Calculated properties

formula  space group  method  average volume per atom [Å3/atom]  lab value
thallium(I) fluoride  Cmcm  r²SCAN+rVV10  21.8  TlF (Pma2): volume 20.52 Å³/atom (diffraction)
CuFeLa2O6  R-3  HSE06  11.7  -
B2BeW  Pnma  r2SCAN  8.5  -
BiIO3Ra2  P2_1/m  r²SCAN+rVV10  27.4  -